Task: estimate the PBEsol result for Ti$_{2}$Ta$_{5}$ intermetallic (space group I4/mmm, tetragonal).
Answer: DOS within ~0.2 eV of E$_{F}$ 1.635 states/eV per atom

Q: What does HSE06+D3(BJ) give for InNbS3 (space group P21/m) (-1% biaxial strain in the (100) plane)?
A: The DOS within ~0.2 eV of E$_{F}$ is 0.143 states/eV per atom.

Task: estimate the AM05 result for BaIrSn intermetallic (space group P4/nmm, tetragonal) (in the BaIrGe lattice).
Answer: DOS within ~0.2 eV of E$_{F}$ 0.801 states/eV per atom

Task: estimate the r2SCAN result for AgInSTe (space group R3m, rhombohedral).
Answer: DOS within ~0.2 eV of E$_{F}$ 0.285 states/eV per atom, Hill-averaged shear modulus G$_{H}$ 8.65 GPa, Hill-averaged Young's modulus 24.50 GPa, c$_{11}$ 60.80 GPa, c$_{12}$ 46.17 GPa and c$_{13}$ 37.88 GPa

Task: estimate the optB88-vdW result for Ti2ZrRuN4 (space group P-6m2).
Answer: DOS within ~0.2 eV of E$_{F}$ 0.691 states/eV per atom

Q: What does LDA give for barium lanthanum tin oxide (BaLaSn$_{2}$O$_{6}$) (space group P4/mmm, tetragonal) (remark: doubtful)?
A: The DOS within ~0.2 eV of E$_{F}$ is 0.645 states/eV per atom.

Q: What does WC give for ScRhPtSn intermetallic (space group I$\bar{4}$m2, tetragonal) (biaxially strained by +4.5% in the (110) plane)?
A: The DOS within ~0.2 eV of E$_{F}$ is 0.549 states/eV per atom and the average Fermi velocity is 2.626 10⁵ m/s.

Q: What does rMS-RPBEl give for Au3Mg4 (space group I4/mmm) (+2.4% biaxial strain in the (110) plane)?
A: The DOS within ~0.2 eV of E$_{F}$ is 0.312 states/eV per atom.

Task: estimate the WC result for Zr$_{2}$Ta$_{3}$Cr intermetallic (space group R$\bar{3}$m, rhombohedral) (uniaxial ε_[1$\bar{1}$00] = +2.4%, ε$_{⊥}$ = 0).
Answer: DOS within ~0.2 eV of E$_{F}$ 1.541 states/eV per atom

Task: estimate the AM05 result for AlGaTe2 (space group P4/nmm) (remark: doubtful: the k-mesh, or the interpolation on it, may be too coarse).
Answer: DOS within ~0.2 eV of E$_{F}$ 0.422 states/eV per atom

Task: estimate the GAM result for barium gold oxide (BaAuO$_{2}$) (space group Cmmm, orthorhombic).
Answer: DOS within ~0.2 eV of E$_{F}$ 0.599 states/eV per atom, Hill-averaged shear modulus G$_{H}$ 23.92 GPa, Hill-averaged Young's modulus 64.15 GPa, Poisson's ratio from the Hill-averaged bulk and shear moduli 0.341, longitudinal wave speed c$_{L}$ in a polycrystal 3.523 km/s and transverse elastic wave velocity in the polycrystal 1.731 km/s

Task: estimate the r2SCAN+rVV10 result for CrTiF5 (space group Immm).
Answer: DOS within ~0.2 eV of E$_{F}$ 0.128 states/eV per atom, spin polarisation in the vicinity of the Fermi level 100 % and maximum atom-resolved spin moment 3.324 μ_B

Q: What does TASK give for UPSe (space group P4/nmm)?
A: The DOS within ~0.2 eV of E$_{F}$ is 1.002 states/eV per atom, the spin polarisation in the vicinity of the Fermi level is 87.01 % and the maximum atom-resolved spin moment is 2.353 μ_B.
In experiments on it, the ordered moment is 1.35 μB (for U, 4 K, neutron powder diffraction).

Q: What does r2SCAN give for CaCo5 (space group P6/mmm) (remark: doubtful: the cells may be in different spin or electronic states, so their differences needn't come from the stated change)?
A: The DOS within ~0.2 eV of E$_{F}$ is 1.011 states/eV per atom, the spin polarisation in the vicinity of the Fermi level is -80.02 % and the maximum atom-resolved spin moment is 1.838 μ_B.

Q: What does HSE12 give for La3Cu2Li4 (space group C2/m)?
A: The DOS within ~0.2 eV of E$_{F}$ is 0.527 states/eV per atom.

Q: What does WC give for Mg$_{2}$Sc$_{2}$Li intermetallic (space group I4/mmm, tetragonal) (biaxially strained by +1% in the (100) plane)?
A: The DOS within ~0.2 eV of E$_{F}$ is 1.061 states/eV per atom.